Crystal & Symmetry & Case & lab value & Functional & Result \\
\hline
Ni2Y2O7 & Fd-3m & (211)-oriented surface, non-spin-polarized & - & r2SCAN+U+rVV10 & vacuum work function 5.39 eV \\
Al2In2Zn3CdAs4S4 & P1 & - & - & DFT (LDA) & cell volume per atom 22.1 A^3/atom \\
Ta7Hf9N24 & R-3 & - & - & DFT (r2SCAN) & cell volume per atom 12.2 A^3/atom \\
BiNi4Nb & P4/nmm & - & - & DFT (r2SCAN) & mass density 9.61 g/cm3; energy above the convex hull of competing phases 15 meV atom⁻¹; E_coh 4.73 eV per atom; density of states at the Fermi level 0.31 per eV per atom \\
Bi8Ba8AtCl39 & P2 & - & - & DFT (r2SCAN) & effective electron mass mn* in the direction of lowest mass 0.17 mₑ; energy separation to the next conduction band at the CBM 0.07 eV; smallest vertical gap to the next band up among states near the conduction band edge 0.07 eV; energy separation between the CBM and the opposite-spin conduction band edge 0.00 eV; minimum eigenvalue of the hole effective-mass tensor 0.57 mₑ; hole effective mass in the heaviest direction 19.77 mₑ \\
B3ON2F & P21/c & - & - & r2SCAN+rVV10 & energy above the convex hull of competing phases 25 meV atom⁻¹ \\
Ir8W6CsSb2 & P4/mmm & - & - & a learned potential, on a structure that the potential relaxed and DFT didn't & equilibrium volume V0 from ML force field relaxation only (no DFT relaxation) 18.24 A^3/atom; energy of formation ΔEf from a machine-learned interatomic potential at the geometry optimized with that potential rather than DFT -0.295 eV per atom; ML-potential decomposition energy (negative if stable, structure relaxed by the potential and not by DFT) 72 meV atom⁻¹ \\
gasparite-(La) (lanthanum arsenate) & - & - & - & hybrid DFT (HSE06) & calculated direct gap Eg^dir 6.47 eV; calculated band gap with SOC 6.35 eV \\
HfZnSr2O5 & Ima2 & - & - & DFT (r2SCAN) & E_form -3.02 eV per atom \\
Gd2GaHf3N3 & Cmcm & (130) surface & - & DFT (r2SCAN) & specific surface energy 1.52 J/m2 \\
Ba3Sb2Te6 & R-3c & (10-14)-oriented surface & - & DFT (r2SCAN) & specific surface energy 0.23 J/m2 \\
PaLaO4 & Fd-3m & - & - & hybrid DFT (HSE06) & calculated direct gap Eg^dir 4.62 eV \\
AlRuCoSi & P4/nmm & - & - & DFT (r2SCAN) & mass density 7.58 g/cm3; E_coh 5.44 eV per atom; density of states at the Fermi level 0.191 per eV per atom \\
ZnBeS2 & Pmn21 & - & - & r2SCAN with spin-orbit coupling & Rashba contribution to the spin texture at the conduction band edge (r2SCAN) 0.00 %; valley splitting at the valence band maximum (r2SCAN) 0.000 meV \\
Y2Al25N27 & P3m1 & - & - & DFT (r2SCAN) & net magnetic moment μ 0.00 μB per atom \\
TaHfN3 & Ibca & - & - & hybrid DFT (HSE06) & calculated direct gap Eg^dir 1.68 eV \\
GaSe2 & P-1 & - & - & r2SCAN+D4 & E_form -0.49 eV per atom \\
PbSeO4 & I41/amd & - & PbSeO4 (Pnma): volume = 14.37 Å³/atom (diffraction) & r2SCAN+rVV10 & cell volume per atom 15.8 A^3/atom \\
Zn2HgO3 & Fdd2 & (132)-oriented surface & - & DFT (r2SCAN) & specific surface energy 0.82 J/m2 \\
Ni4W2Ta3 & R-3m & - & - & r2SCAN, from the Fermi surface & average plasma frequency ωp 2.17 eV \\
HfZrN2IBr & P2 & - & - & DFT (r2SCAN) & modulus of rigidity 21 GPa; elastic modulus 50 GPa \\
CuLiO2 & C2/c & - & - & r2SCAN+U & cell volume per atom 9.1 A^3/atom \\
Ca2GaSi3 & Imm2 & (110) surface & - & DFT (r2SCAN) & vacuum work function 3.78 eV \\
AlPd2CsGe & P4/nmm & - & - & r2SCAN+rVV10 & modulus of rigidity 16 GPa; elastic modulus 40 GPa \\
SrBe2P2 & P-3m1 & - & - & r2SCAN+rVV10 & mass density 3.22 g/cm3; energy above the convex hull of competing phases 41 meV atom⁻¹; E_coh 4.17 eV per atom \\
Hf12HgTl2Pb4B6Bi3 & Pmm2 & - & - & r2SCAN+rVV10 & net magnetic moment μ 0.00 μB per atom \\
Al12Zn6MnW4V & Pm & - & - & r2SCAN+rVV10 & net magnetic moment μ 0.00 μB per atom \\
Th2InN3 & P3m1 & - & - & hybrid DFT (HSE06) & calculated direct gap Eg^dir 1.74 eV; calculated band gap with SOC 1.28 eV \\
AuTi2N & P4/nmm & (001)-oriented surface & - & DFT (r2SCAN) & specific surface energy 0.92 J/m2 \\
ZnRu2Te & Fm-3m & - & - & DFT (r2SCAN) & mass density 10.92 g/cm3; E_coh 4.01 eV per atom; density of states at the Fermi level 0.185 per eV per atom \\
CuLaSrS3 & Pnma & neutral missing S atom, μ_S at the S-rich limit & - & DFT (r2SCAN) & energy of formation 4.11 eV \\
Mg24HgZn7O32 & P4/mmm & - & - & hybrid DFT (HSE06) & calculated band gap with SOC 2.50 eV \\